First-principles data

[DFT-PBEsol] ordered Cd0.8Hg0.2S in Cm, monoclinic: atomic volume = 24.9 Å³/atom
[DFT-r2SCAN] Nb4MoN5 in R-3m, rhombohedral: atomic volume = 10.6 Å³/atom
[DFT (LDA)] CdAlS2F in P4/mmm, tetragonal: atomic volume = 15.7 Å³/atom
[DFT-PBEsol] fluorite TiO2: atomic volume = 9.1 Å³/atom; vs expt.: TiO2 (P42/mnm): volume = 10.41 Å³/atom (diffraction)